Relaxed structures from a DFT study of Gd on Ga's site in GaAs (F-43m)

They can include metastable forms and reference structures, such as a clean host or a free molecule. Learned potentials proposed many of the starting structures, and made any amorphous part.

A periodic cell (As27Ga26Gd), relaxed in r2SCAN with forces of up to 0.17 eV/Å left:
54
Lattice="-8.502 0 8.502 0 8.502 8.502 -8.502 8.502 0" pbc="T T T"
Ga -5.634 2.871 2.87
Ga -8.47 5.625 2.935
Ga -11.375 8.537 2.927
As -4.213 4.3 4.289
As -7.061 7.111 4.27
As -9.902 9.951 4.28
Ga -8.469 2.916 5.645
Ga -14.077 8.538 5.631
Ga -11.331 5.667 5.674
Ga -5.622 5.723 5.702
Ga -8.496 8.51 5.68
Ga -11.295 11.399 5.708
As -7.053 4.285 7.098
As -9.914 7.09 7.09
As -4.178 7.141 7.135
As -7.073 9.931 7.101
As -12.722 9.951 7.103
As -9.862 12.833 7.144
Gd -0.662 7.781 7.844
Ga -5.809 2.697 8.508
Ga -11.362 2.917 8.537
Ga -14.07 5.625 8.538
Ga -8.494 5.682 8.509
Ga -11.323 8.511 8.509
Ga -5.645 8.539 8.537
Ga -8.466 11.356 8.538
Ga -11.42 14.102 8.644
As -15.861 9.685 9.645
As -12.734 7.112 9.945
As -7.075 7.103 9.929
As -9.902 9.931 9.932
As -12.866 12.644 9.906
As -9.905 4.285 9.951
As -4.226 9.952 9.957
As -7.053 12.78 9.953
As -10.059 15.442 10.208
Ga -8.495 2.701 11.197
Ga -14.315 8.549 11.192
Ga -5.682 5.647 11.322
Ga -11.351 11.337 11.328
Ga -11.301 5.724 11.383
Ga -8.466 8.54 11.36
As -12.857 9.921 12.65
As -15.601 12.648 12.644
As -12.762 15.572 12.745
As -9.869 7.142 12.828
As -7.049 9.952 12.78
As -9.928 12.732 12.759
Ga -11.402 8.67 14.105
Ga -16.862 14.106 14.091
Ga -14.179 11.338 14.154
As -10.018 10.17 15.491
As -15.301 15.448 15.455
As -12.749 12.733 15.58

A periodic cell (As27Ga26Gd, charge +2), relaxed in r2SCAN:
54
Lattice="-8.502 0 8.502 0 8.502 8.502 -8.502 8.502 0" pbc="T T T"
Ga -5.707 3.035 2.795
Ga -2.991 0.336 2.985
Ga -8.572 5.689 3.019
As -4.25 4.357 4.252
As -7.09 7.135 4.292
As -9.902 10.031 4.35
Ga -5.515 0.341 5.52
Ga -2.791 3.039 5.709
Ga -11.283 5.633 5.723
Ga -5.704 5.688 5.701
Ga -8.512 8.532 5.709
As -7.095 4.218 7.096
As -9.901 7.089 7.104
As -4.296 7.138 7.086
As -12.649 10.036 7.108
As -7.102 9.985 7.097
As -9.845 12.986 7.157
Ga -13.983 5.689 8.436
Ga -8.503 5.637 8.501
Ga -11.291 8.533 8.495
Ga -5.717 8.533 8.505
Ga -14.266 11.241 8.514
Ga -8.503 11.421 8.5
Gd -8.495 15.984 8.506
Ga -3.02 5.695 8.571
As -15.702 9.716 9.799
As -7.154 12.977 9.85
As -9.907 4.217 9.909
As -12.707 7.135 9.917
As -7.103 7.089 9.901
As -9.903 9.987 9.905
As -4.354 10.032 9.897
As -12.839 12.648 9.924
As -10.414 15.458 10.415
Ga -16.993 11.236 11.237
Ga -5.722 5.635 11.281
Ga -11.3 5.687 11.303
Ga -14.19 8.542 11.314
Ga -8.495 8.533 11.29
Ga -11.354 11.328 11.355
As -9.915 7.139 12.711
As -7.104 10.031 12.654
As -15.584 12.646 12.664
As -12.751 9.887 12.755
As -9.921 12.647 12.843
As -12.755 15.497 12.758
Ga -8.429 5.694 13.982
Ga -11.312 8.545 14.196
Ga -14.152 11.327 14.151
Ga -8.513 11.236 14.27
As -15.086 15.456 15.09
As -12.665 12.646 15.585
As -9.794 9.713 15.714
Ga -11.237 11.236 16.995

A periodic cell (As27Ga26Gd, charge -2), relaxed in r2SCAN:
54
Lattice="-8.502 0 8.502 0 8.502 8.502 -8.502 8.502 0" pbc="T T T"
Ga -5.638 2.897 2.867
Ga -8.521 5.707 2.875
As -4.214 4.337 4.291
As -7.063 7.125 4.259
As -9.92 9.944 4.256
Ga -14.134 8.488 5.645
Ga -8.493 2.882 5.698
Ga -11.326 5.667 5.682
Ga -5.64 5.744 5.72
Ga -8.496 8.52 5.671
Ga -5.634 11.32 5.702
Ga -11.308 11.393 5.701
As -7.042 4.287 7.079
As -9.902 7.09 7.104
As -12.748 9.94 7.09
As -7.076 9.92 7.13
As -9.88 12.841 7.114
As -4.286 7.133 7.188
Gd -1.196 7.425 7.297
Ga -11.311 2.877 8.507
Ga -8.492 5.641 8.52
Ga -14.136 5.706 8.487
Ga -11.332 8.518 8.514
Ga -14.323 11.204 8.525
Ga -8.479 11.383 8.525
Ga -5.66 8.508 8.585
Ga -11.546 14.117 8.713
As -15.838 9.679 9.659
As -12.747 7.125 9.946
As -7.064 7.065 9.945
As -9.873 9.92 9.935
As -7.065 12.815 9.944
As -9.931 4.281 9.967
As -4.236 9.969 9.954
As -12.851 12.584 9.956
As -9.978 15.567 10.014
Ga -14.275 8.623 11.231
Ga -16.982 11.196 11.177
Ga -14.163 14.112 11.343
Ga -11.285 5.746 11.371
Ga -8.423 8.505 11.354
Ga -11.302 11.325 11.369
Ga -11.361 16.994 11.369
As -15.542 12.568 12.645
As -9.794 7.108 12.736
As -12.781 9.952 12.725
As -12.755 15.568 12.748
As -7.051 9.968 12.775
As -9.895 12.758 12.771
Ga -16.778 14.083 13.969
Ga -11.293 8.838 14.227
As -15.494 15.558 15.52
As -12.74 12.758 15.614
As -9.575 10.178 15.929

A periodic cell (As27Ga26Gd, charge -2, atomic moments summing to 1.1 μB), relaxed in r2SCAN with forces of up to 0.14 eV/Å left:
54
Lattice="-8.502 0 8.502 0 8.502 8.502 -8.502 8.502 0" pbc="T T T"
Ga -5.745 8.377 2.717
Ga -0.123 2.871 2.945
As -4.247 4.261 4.237
As -9.992 9.861 4.248
As -7.116 7.051 4.258
Ga -2.832 2.826 5.653
Ga -5.657 5.687 5.668
Ga -8.517 8.476 5.658
As -7.089 4.251 7.038
As -12.723 9.877 7.004
As -9.933 7.039 7.056
As -4.215 7.099 7.077
As -7.101 9.915 7.064
As -9.921 12.783 7.067
Ga -5.724 2.718 8.37
Ga -8.501 5.637 8.485
Ga -11.314 8.482 8.463
Ga -5.674 8.489 8.477
Ga -8.512 11.354 8.481
Ga -11.324 14.167 8.519
Gd -16.512 8.937 9.129
As -12.775 12.708 9.795
As -9.94 4.242 9.92
As -12.69 7.052 9.883
As -7.092 7.065 9.904
As -9.921 9.916 9.896
As -4.265 9.924 9.9
As -7.096 12.791 9.895
As -9.961 15.592 9.915
As -15.004 10.654 10.614
Ga -11.307 5.686 11.344
Ga -2.9 8.431 11.312
Ga -8.507 8.498 11.329
Ga -11.408 11.303 11.303
Ga -5.689 11.353 11.312
Ga -14.202 14.07 11.289
Ga -8.568 14.174 11.318
As -12.762 9.806 12.729
As -7.093 9.928 12.747
As -9.959 12.713 12.711
As -12.81 15.532 12.712
As -9.896 7.098 12.791
As -15.659 12.798 12.828
Ga -14.172 11.294 14.102
Ga -11.367 14.128 14.128
Ga -14.186 16.952 14.141
Ga -11.275 8.574 14.208
Ga -8.56 11.339 14.158
Ga -16.951 14.255 14.267
As -9.835 9.915 15.646
As -12.767 12.71 15.554
As -15.568 15.676 15.652
Ga -11.324 11.319 16.946
Ga -14.155 14.184 16.942

A periodic cell (As27Ga26Gd, charge -1, atomic moments summing to 0.6 μB), relaxed in r2SCAN:
54
Lattice="-8.502 0 8.502 0 8.502 8.502 -8.502 8.502 0" pbc="T T T"
Ga -5.633 2.888 2.869
Ga -8.487 5.654 2.912
Ga -11.38 8.524 2.903
As -4.212 4.316 4.29
As -7.06 7.109 4.266
As -9.908 9.942 4.266
Ga -14.102 8.525 5.627
Ga -8.466 2.931 5.65
Ga -5.619 5.732 5.72
Ga -8.495 8.509 5.677
Ga -5.657 11.31 5.662
Ga -11.302 11.39 5.701
As -7.045 4.285 7.097
As -9.915 7.084 7.091
As -12.736 9.943 7.097
As -7.075 9.925 7.113
As -9.878 12.843 7.125
As -4.213 7.155 7.156
Gd -0.87 7.645 7.637
Ga -11.354 2.93 8.538
Ga -14.091 5.654 8.52
Ga -8.492 5.667 8.513
Ga -11.326 8.509 8.511
Ga -14.333 11.178 8.518
Ga -8.475 11.367 8.528
Ga -5.652 8.515 8.561
Ga -11.476 14.092 8.663
As -15.866 9.644 9.641
As -12.736 7.109 9.948
As -7.076 7.091 9.927
As -9.889 9.926 9.93
As -12.871 12.605 9.921
As -7.059 12.792 9.945
As -9.907 4.285 9.96
As -4.234 9.964 9.951
As -10.051 15.474 10.146
Ga -14.296 8.572 11.21
Ga -16.987 11.181 11.175
Ga -11.342 11.311 11.346
Ga -14.188 14.13 11.316
Ga -11.282 5.733 11.388
Ga -8.44 8.516 11.351
As -15.583 12.608 12.636
As -12.801 9.886 12.704
As -9.925 12.741 12.749
As -12.771 15.568 12.736
As -9.843 7.156 12.793
As -7.051 9.964 12.771
Ga -16.838 14.095 14.035
Ga -11.327 8.658 14.177
Ga -11.336 14.167 14.17
As -15.362 15.48 15.464
As -9.943 10.205 15.563
As -12.757 12.741 15.582

A periodic cell (As27Ga26Gd, charge +1, atomic moments summing to 0.7 μB), relaxed in r2SCAN:
54
Lattice="-8.502 0 8.502 0 8.502 8.502 -8.502 8.502 0" pbc="T T T"
Ga -5.693 2.934 2.81
Ga -2.933 0.167 2.916
Ga -8.549 5.638 2.953
As -4.263 4.313 4.239
As -7.102 7.127 4.249
As -9.917 9.987 4.279
Ga -5.584 0.167 5.572
Ga -2.832 2.929 5.667
Ga -11.319 5.679 5.687
Ga -5.701 5.691 5.666
Ga -8.518 8.536 5.675
As -7.101 4.255 7.083
As -9.915 7.108 7.089
As -4.286 7.12 7.071
As -12.722 9.988 7.086
As -7.094 9.958 7.081
As -9.905 12.844 7.097
Ga -11.254 2.764 8.489
Ga -5.696 2.842 8.497
Ga -14.052 5.638 8.459
Ga -8.506 5.677 8.498
Ga -2.961 5.652 8.489
Ga -11.327 8.536 8.487
Ga -5.692 8.53 8.499
Ga -8.517 11.374 8.487
Gd -8.329 16.333 8.678
As -9.919 4.255 9.904
As -12.751 7.126 9.903
As -7.096 7.106 9.908
As -15.586 9.95 9.914
As -9.922 9.958 9.911
As -4.298 9.984 9.901
As -12.803 12.713 9.929
As -7.129 12.855 9.876
As -10.312 15.379 10.259
Ga -8.502 2.839 11.305
Ga -11.335 5.691 11.306
Ga -5.686 5.691 11.317
Ga -8.503 8.53 11.314
Ga -14.161 8.567 11.342
Ga -11.346 11.345 11.349
As -9.931 7.12 12.72
As -7.102 9.983 12.709
As -15.576 12.713 12.702
As -12.728 9.912 12.778
As -9.923 12.68 12.837
As -12.75 15.595 12.757
Ga -8.511 5.652 14.043
Ga -11.299 8.539 14.209
Ga -14.157 11.345 14.16
Ga -8.517 11.265 14.254
As -15.246 15.38 15.198
As -12.67 12.68 15.584
As -9.805 9.775 15.705

A periodic cell (As27Ga26Gd, charge +2), relaxed in HSE06:
54
Lattice="-8.502 0 8.502 0 8.502 8.502 -8.502 8.502 0" pbc="T T T"
Ga -5.711 3.043 2.791
Ga -2.997 0.353 2.99
Ga -8.566 5.68 3.021
As -4.25 4.352 4.252
As -7.088 7.138 4.29
As -9.899 10.036 4.362
Ga -5.508 0.357 5.513
Ga -2.787 3.048 5.713
Ga -11.278 5.634 5.728
Ga -5.699 5.687 5.697
Ga -8.509 8.528 5.712
As -7.093 4.225 7.093
As -9.898 7.091 7.107
As -4.294 7.14 7.086
As -12.637 10.041 7.111
As -7.103 9.983 7.098
As -9.839 12.984 7.163
Ga -13.983 5.68 8.442
Ga -8.503 5.637 8.502
Ga -11.289 8.529 8.498
Ga -5.718 8.529 8.503
Ga -14.265 11.243 8.508
Ga -8.503 11.415 8.5
Gd -8.495 15.963 8.506
Ga -3.02 5.687 8.565
As -15.712 9.721 9.789
As -7.161 12.975 9.844
As -9.91 4.224 9.912
As -12.71 7.137 9.918
As -7.106 7.091 9.897
As -9.902 9.984 9.904
As -4.366 10.038 9.893
As -12.839 12.649 9.929
As -10.435 15.448 10.438
Ga -16.998 11.238 11.239
Ga -5.727 5.636 11.276
Ga -11.303 5.687 11.308
Ga -14.192 8.546 11.311
Ga -8.497 8.529 11.289
Ga -11.35 11.324 11.351
As -7.108 10.036 12.642
As -9.916 7.141 12.714
As -15.578 12.647 12.663
As -12.751 9.894 12.755
As -9.927 12.648 12.843
As -12.755 15.486 12.757
Ga -8.435 5.685 13.981
Ga -11.309 8.548 14.2
Ga -14.156 11.324 14.155
Ga -8.509 11.237 14.269
As -15.064 15.446 15.068
As -12.665 12.647 15.579
As -9.785 9.716 15.725
Ga -11.239 11.238 16.999

A periodic cell (As27Ga26Gd), relaxed in HSE06 with forces of up to 0.14 eV/Å left:
54
Lattice="-8.502 0 8.502 0 8.502 8.502 -8.502 8.502 0" pbc="T T T"
Ga -5.638 2.866 2.866
Ga -8.464 5.618 2.94
Ga -11.379 8.544 2.93
As -4.218 4.293 4.284
As -7.059 7.11 4.276
As -9.905 9.954 4.288
Ga -8.465 2.918 5.644
Ga -14.075 8.545 5.627
Ga -11.329 5.671 5.677
Ga -5.615 5.72 5.704
Ga -8.498 8.509 5.683
Ga -5.678 11.337 5.659
Ga -11.292 11.409 5.712
As -7.052 4.29 7.099
As -9.914 7.091 7.091
As -4.173 7.144 7.135
As -7.076 9.929 7.102
As -12.715 9.954 7.1
As -9.859 12.844 7.146
Gd -0.635 7.803 7.872
Ga -11.362 2.919 8.542
Ga -14.065 5.618 8.543
Ga -8.496 5.684 8.508
Ga -11.32 8.509 8.507
Ga -5.646 8.536 8.534
Ga -14.311 11.195 8.505
Ga -8.471 11.355 8.534
Ga -11.425 14.098 8.642
As -15.873 9.678 9.632
As -12.728 7.111 9.947
As -7.078 7.105 9.926
As -9.902 9.929 9.929
As -12.874 12.638 9.912
As -7.058 12.777 9.948
As -9.905 4.29 9.953
As -4.229 9.951 9.951
As -10.067 15.433 10.219
Ga -14.32 8.545 11.186
Ga -17 11.198 11.196
Ga -5.682 5.653 11.323
Ga -11.345 11.336 11.327
Ga -11.3 5.721 11.39
Ga -8.469 8.536 11.359
As -12.865 9.928 12.641
As -15.595 12.641 12.636
As -12.76 15.571 12.748
As -9.869 7.144 12.832
As -7.055 9.951 12.777
As -9.931 12.735 12.764
Ga -11.407 8.667 14.099
Ga -16.863 14.102 14.085
As -15.29 15.438 15.447
As -10.025 10.174 15.483
As -12.744 12.736 15.576

A periodic cell (As27Ga26Gd, charge -2, net moment 2 μB), relaxed in HSE06:
54
Lattice="-8.502 0 8.502 0 8.502 8.502 -8.502 8.502 0" pbc="T T T"
Ga -5.752 8.37 2.723
Ga -0.121 2.874 2.943
As -4.247 4.263 4.242
As -9.988 9.858 4.25
As -7.122 7.049 4.26
Ga -5.658 5.688 5.67
Ga -8.513 8.479 5.665
Ga -11.331 11.326 5.656
As -7.094 4.249 7.035
As -12.728 9.873 7.007
As -9.928 7.039 7.061
As -4.218 7.1 7.081
As -7.098 9.916 7.071
As -9.913 12.777 7.069
Ga -5.708 2.736 8.372
Ga -8.498 5.636 8.494
Ga -11.312 8.484 8.468
Ga -5.672 8.491 8.485
Ga -8.503 11.354 8.489
Ga -11.317 14.167 8.516
Gd -16.51 8.958 9.116
As -12.77 12.716 9.8
As -9.948 4.242 9.916
As -12.701 7.052 9.874
As -7.091 7.069 9.909
As -9.918 9.918 9.899
As -4.262 9.926 9.905
As -7.091 12.797 9.899
As -9.946 15.597 9.901
As -14.981 10.661 10.618
Ga -11.312 5.689 11.342
Ga -2.891 8.427 11.306
Ga -8.504 8.5 11.332
Ga -11.42 11.293 11.3
Ga -5.686 11.356 11.314
Ga -14.206 14.065 11.286
Ga -8.573 14.171 11.32
As -12.769 9.809 12.729
As -7.086 9.929 12.747
As -9.971 12.704 12.708
As -12.807 15.524 12.705
As -9.896 7.098 12.788
As -15.661 12.798 12.825
Ga -14.178 11.29 14.097
Ga -11.364 14.129 14.131
Ga -14.186 16.943 14.138
Ga -11.284 8.569 14.202
Ga -8.564 11.331 14.156
Ga -16.952 14.255 14.267
As -12.771 12.709 15.545
As -9.843 9.905 15.643
As -15.582 15.684 15.655
Ga -11.33 11.316 16.941
Ga -14.163 14.184 16.934

A periodic cell (As27Ga26Gd, charge -1, net moment 1 μB), relaxed in HSE06:
54
Lattice="-8.502 0 8.502 0 8.502 8.502 -8.502 8.502 0" pbc="T T T"
Ga -2.881 0.028 2.904
Ga -5.64 2.88 2.862
Ga -8.48 5.655 2.912
As -4.221 4.312 4.283
As -7.052 7.111 4.273
As -9.916 9.945 4.279
Ga -5.598 0.028 5.623
Ga -8.462 2.937 5.646
Ga -2.799 2.904 5.703
Ga -11.334 5.671 5.671
Ga -5.612 5.732 5.727
Ga -8.497 8.508 5.678
Ga -5.652 11.308 5.671
As -7.041 4.285 7.103
As -9.914 7.087 7.09
As -12.724 9.945 7.089
As -7.081 9.926 7.112
As -9.877 12.861 7.127
As -4.2 7.156 7.167
Gd -0.871 7.649 7.636
Ga -11.358 2.934 8.541
Ga -14.092 5.656 8.527
Ga -8.495 5.67 8.51
Ga -11.325 8.509 8.509
Ga -14.331 11.165 8.518
Ga -8.482 11.372 8.521
Ga -5.659 8.511 8.554
Ga -11.483 14.08 8.672
As -15.885 9.631 9.621
As -7.076 7.089 9.927
As -9.89 9.927 9.924
As -4.238 9.959 9.944
As -12.88 12.589 9.934
As -7.064 12.792 9.94
As -9.902 4.284 9.965
As -12.729 7.111 9.955
As -10.056 15.47 10.149
Ga -14.304 8.576 11.202
Ga -16.987 11.168 11.177
Ga -8.447 8.512 11.344
Ga -14.184 14.133 11.32
Ga -11.276 5.733 11.395
Ga -11.332 11.308 11.352
As -15.57 12.593 12.627
As -12.81 9.889 12.696
As -12.768 15.567 12.739
As -9.832 7.157 12.805
As -7.059 9.959 12.767
As -9.925 12.752 12.751
Ga -16.83 14.083 14.028
Ga -11.328 8.661 14.176
As -15.36 15.476 15.459
As -9.944 10.217 15.559
As -12.756 12.752 15.582

A periodic cell (As27Ga26Gd, charge +1, net moment 1 μB), relaxed in HSE06:
54
Lattice="-8.502 0 8.502 0 8.502 8.502 -8.502 8.502 0" pbc="T T T"
Ga -5.696 2.937 2.808
Ga -2.938 0.175 2.921
Ga -8.542 5.628 2.959
As -4.261 4.306 4.24
As -7.102 7.132 4.246
As -9.911 9.989 4.281
Ga -5.579 0.176 5.566
Ga -8.511 2.77 5.747
Ga -2.829 2.926 5.67
Ga -11.316 5.681 5.689
Ga -5.696 5.693 5.659
Ga -8.517 8.533 5.677
As -7.094 4.263 7.079
As -9.912 7.107 7.092
As -4.286 7.122 7.071
As -12.719 9.99 7.093
As -7.099 9.955 7.085
As -9.903 12.843 7.099
Ga -11.259 2.772 8.496
Ga -5.695 2.845 8.498
Ga -14.046 5.629 8.466
Ga -2.959 5.648 8.486
Ga -8.506 5.673 8.498
Ga -11.326 8.533 8.488
Ga -5.695 8.526 8.5
Ga -8.516 11.373 8.489
Gd -8.346 16.314 8.661
As -9.923 4.263 9.911
As -12.755 7.131 9.904
As -7.098 7.103 9.905
As -15.592 9.946 9.908
As -9.918 9.955 9.906
As -4.306 9.987 9.898
As -12.801 12.718 9.934
As -7.131 12.857 9.874
As -10.322 15.366 10.28
Ga -8.502 2.842 11.305
Ga -11.342 5.694 11.31
Ga -5.689 5.693 11.314
Ga -8.503 8.525 11.31
Ga -14.158 8.57 11.345
Ga -11.34 11.342 11.341
As -9.93 7.122 12.721
As -7.106 9.985 12.701
As -15.571 12.718 12.703
As -12.726 9.924 12.78
As -9.931 12.68 12.837
As -12.751 15.587 12.756
Ga -8.513 5.649 14.045
Ga -11.299 8.54 14.208
Ga -14.166 11.342 14.166
As -15.225 15.369 15.187
As -12.67 12.68 15.576
As -9.806 9.789 15.705

A periodic cell (As27Ga26Gd, charge +2), relaxed in DD-RSH-CAM with forces of up to 0.11 eV/Å left:
54
Lattice="-8.502 0 8.502 0 8.502 8.502 -8.502 8.502 0" pbc="T T T"
Ga -5.718 3.054 2.785
Ga -3.002 0.364 2.995
Ga -8.568 5.68 3.026
As -4.25 4.35 4.252
As -7.085 7.141 4.287
As -9.897 10.042 4.367
Ga -5.503 0.369 5.508
Ga -2.78 3.059 5.719
Ga -11.28 5.637 5.726
Ga -5.699 5.686 5.697
Ga -8.508 8.528 5.712
As -7.093 4.222 7.092
As -9.898 7.09 7.107
As -4.292 7.143 7.082
As -12.631 10.048 7.113
As -7.104 9.985 7.098
As -9.834 12.998 7.168
Ga -13.978 5.68 8.44
Ga -8.503 5.635 8.502
Ga -11.289 8.529 8.5
Ga -5.718 8.529 8.502
Ga -14.273 11.232 8.51
Ga -8.503 11.419 8.5
Gd -8.495 15.936 8.506
Ga -3.026 5.688 8.566
As -15.735 9.7 9.766
As -7.166 12.989 9.839
As -9.911 4.221 9.912
As -12.712 7.14 9.921
As -7.106 7.09 9.897
As -9.902 9.987 9.903
As -4.372 10.044 9.89
As -12.846 12.643 9.928
As -10.444 15.448 10.447
Ga -16.997 11.227 11.231
Ga -5.725 5.638 11.278
Ga -11.303 5.686 11.308
Ga -8.499 8.529 11.288
Ga -14.2 8.553 11.303
Ga -11.351 11.325 11.352
As -7.111 10.043 12.637
As -9.92 7.145 12.716
As -15.579 12.64 12.657
As -12.751 9.891 12.755
As -9.926 12.642 12.85
As -12.755 15.496 12.757
Ga -8.433 5.686 13.976
Ga -11.301 8.555 14.208
Ga -14.155 11.325 14.154
Ga -8.511 11.226 14.277
As -15.055 15.446 15.059
As -12.658 12.641 15.58
As -9.762 9.695 15.748
Ga -11.23 11.228 16.997

A periodic cell (As27Ga26Gd), relaxed in DD-RSH-CAM:
54
Lattice="-8.502 0 8.502 0 8.502 8.502 -8.502 8.502 0" pbc="T T T"
Ga -5.638 2.866 2.866
Ga -8.457 5.619 2.944
Ga -11.377 8.552 2.934
As -4.218 4.293 4.285
As -7.051 7.115 4.276
As -9.901 9.962 4.292
Ga -8.458 2.919 5.647
Ga -14.071 8.553 5.629
Ga -11.329 5.671 5.676
Ga -5.607 5.725 5.708
Ga -8.497 8.509 5.682
Ga -5.678 11.336 5.657
Ga -11.287 11.418 5.717
As -7.044 4.292 7.102
As -9.914 7.091 7.091
As -4.159 7.146 7.137
As -7.076 9.929 7.102
As -12.711 9.963 7.104
As -9.856 12.859 7.149
Gd -0.643 7.794 7.863
Ga -11.36 2.921 8.549
Ga -14.061 5.619 8.55
Ga -8.495 5.682 8.509
Ga -11.321 8.509 8.508
Ga -5.644 8.533 8.531
Ga -14.327 11.179 8.51
Ga -8.473 11.357 8.531
Ga -11.429 14.094 8.652
As -15.907 9.645 9.598
As -7.079 7.106 9.925
As -9.902 9.929 9.928
As -4.231 9.95 9.95
As -12.885 12.626 9.91
As -7.059 12.777 9.947
As -9.902 4.292 9.961
As -12.728 7.116 9.955
As -10.065 15.436 10.225
Ga -14.336 8.552 11.17
Ga -16.995 11.182 11.18
Ga -5.682 5.652 11.322
Ga -11.347 11.336 11.327
Ga -11.296 5.726 11.398
Ga -8.472 8.533 11.36
As -12.876 9.926 12.63
As -15.597 12.63 12.624
As -12.761 15.572 12.747
As -9.867 7.147 12.846
As -7.056 9.95 12.776
As -9.93 12.733 12.764
Ga -11.41 8.678 14.096
Ga -16.853 14.098 14.081
As -15.284 15.441 15.449
As -10.021 10.178 15.488
As -12.744 12.734 15.577

A periodic cell (As27Ga26Gd, charge -2, net moment 2 μB), relaxed in DD-RSH-CAM with forces of up to 0.21 eV/Å left:
54
Lattice="-8.502 0 8.502 0 8.502 8.502 -8.502 8.502 0" pbc="T T T"
Ga -5.74 8.369 2.73
Ga -0.122 2.874 2.943
As -4.248 4.264 4.24
As -9.99 9.853 4.247
As -7.124 7.049 4.256
Ga -2.83 2.824 5.655
Ga -5.657 5.691 5.67
Ga -8.511 8.48 5.666
As -7.095 4.25 7.032
As -12.73 9.869 7.006
As -9.929 7.037 7.06
As -4.218 7.103 7.081
As -7.096 9.919 7.071
As -9.911 12.775 7.066
Ga -5.709 2.735 8.37
Ga -8.498 5.635 8.495
Ga -11.311 8.485 8.469
Ga -5.672 8.492 8.486
Ga -8.501 11.355 8.491
Ga -11.315 14.168 8.51
Gd -16.519 8.961 9.127
As -12.769 12.716 9.793
As -9.95 4.24 9.913
As -12.701 7.049 9.871
As -7.09 7.068 9.911
As -9.918 9.921 9.901
As -4.261 9.928 9.904
As -7.091 12.801 9.899
As -9.941 15.603 9.887
As -14.966 10.666 10.629
Ga -11.31 5.689 11.344
Ga -2.892 8.423 11.301
Ga -8.503 8.501 11.333
Ga -11.425 11.293 11.299
Ga -5.687 11.356 11.313
Ga -14.207 14.058 11.284
Ga -8.576 14.174 11.314
As -12.764 9.805 12.734
As -7.086 9.93 12.749
As -9.972 12.703 12.705
As -12.811 15.522 12.703
As -9.895 7.099 12.789
As -15.665 12.8 12.828
Ga -14.178 11.289 14.092
Ga -11.366 14.127 14.129
Ga -14.192 16.939 14.141
Ga -11.277 8.568 14.208
Ga -8.567 11.328 14.158
Ga -16.952 14.262 14.273
As -12.774 12.706 15.545
As -9.829 9.892 15.653
As -15.599 15.699 15.67
Ga -11.326 11.311 16.937
Ga -14.168 14.188 16.929

A periodic cell (As27Ga26Gd, charge -1, net moment 1 μB), relaxed in DD-RSH-CAM:
54
Lattice="-8.502 0 8.502 0 8.502 8.502 -8.502 8.502 0" pbc="T T T"
Ga -2.878 0.034 2.906
Ga -5.641 2.881 2.861
Ga -8.473 5.657 2.917
As -4.219 4.313 4.284
As -7.043 7.117 4.273
As -9.912 9.954 4.279
Ga -5.596 0.034 5.626
Ga -8.457 2.937 5.648
Ga -11.335 5.671 5.67
Ga -5.604 5.739 5.73
Ga -8.497 8.509 5.676
Ga -5.654 11.308 5.67
Ga -11.295 11.414 5.709
As -7.031 4.285 7.107
As -9.914 7.087 7.09
As -7.083 9.925 7.112
As -12.723 9.954 7.093
As -9.874 12.878 7.13
As -4.18 7.161 7.167
Gd -0.869 7.641 7.638
Ga -11.357 2.935 8.545
Ga -14.088 5.658 8.534
Ga -8.496 5.667 8.51
Ga -11.327 8.509 8.509
Ga -5.656 8.51 8.55
Ga -14.35 11.144 8.525
Ga -8.485 11.375 8.518
Ga -11.485 14.076 8.686
As -15.927 9.589 9.579
As -7.075 7.089 9.927
As -9.89 9.927 9.922
As -4.239 9.959 9.943
As -12.894 12.576 9.931
As -7.066 12.793 9.939
As -9.899 4.283 9.974
As -12.73 7.117 9.964
As -10.048 15.474 10.155
Ga -14.325 8.586 11.181
Ga -16.979 11.146 11.157
Ga -8.452 8.511 11.346
Ga -11.334 11.308 11.35
Ga -14.182 14.13 11.321
Ga -11.273 5.739 11.403
As -15.573 12.579 12.614
As -12.826 9.89 12.68
As -12.769 15.57 12.738
As -9.832 7.162 12.825
As -7.06 9.959 12.767
As -9.924 12.752 12.75
Ga -16.816 14.078 14.026
Ga -11.334 8.681 14.169
As -15.356 15.48 15.467
As -9.934 10.215 15.569
As -12.757 12.752 15.583

A periodic cell (As27Ga26Gd, charge +1, net moment 1 μB), relaxed in DD-RSH-CAM:
54
Lattice="-8.502 0 8.502 0 8.502 8.502 -8.502 8.502 0" pbc="T T T"
Ga -5.701 2.944 2.803
Ga -2.941 0.185 2.922
Ga -8.544 5.626 2.963
As -4.261 4.306 4.24
As -7.101 7.134 4.242
As -9.909 9.992 4.285
Ga -5.578 0.185 5.564
Ga -2.826 2.93 5.673
Ga -11.318 5.683 5.688
Ga -5.697 5.694 5.656
Ga -8.516 8.532 5.677
Ga -8.513 2.762 5.755
As -7.096 4.264 7.077
As -9.912 7.107 7.092
As -4.287 7.125 7.066
As -12.715 9.993 7.095
As -7.098 9.956 7.085
As -9.899 12.849 7.103
Ga -11.251 2.764 8.493
Ga -5.699 2.843 8.496
Ga -14.042 5.627 8.463
Ga -2.962 5.65 8.483
Ga -8.506 5.672 8.498
Ga -11.326 8.532 8.489
Ga -5.695 8.526 8.499
Ga -8.515 11.374 8.489
Gd -8.341 16.286 8.666
As -9.926 4.264 9.91
As -12.759 7.134 9.905
As -7.098 7.103 9.905
As -15.604 9.938 9.895
As -9.918 9.956 9.907
As -4.31 9.993 9.895
As -12.803 12.717 9.934
As -7.135 12.867 9.869
As -10.332 15.361 10.288
Ga -8.504 2.839 11.301
Ga -11.345 5.694 11.309
Ga -5.687 5.696 11.316
Ga -8.504 8.525 11.31
Ga -14.162 8.576 11.342
Ga -11.341 11.343 11.342
As -9.935 7.125 12.72
As -7.109 9.991 12.697
As -15.571 12.716 12.701
As -12.723 9.923 12.783
As -9.931 12.675 12.843
As -12.75 15.592 12.756
Ga -8.516 5.65 14.041
Ga -11.291 8.545 14.216
Ga -14.165 11.343 14.165
As -15.218 15.364 15.177
As -12.664 12.675 15.576
As -9.785 9.769 15.726
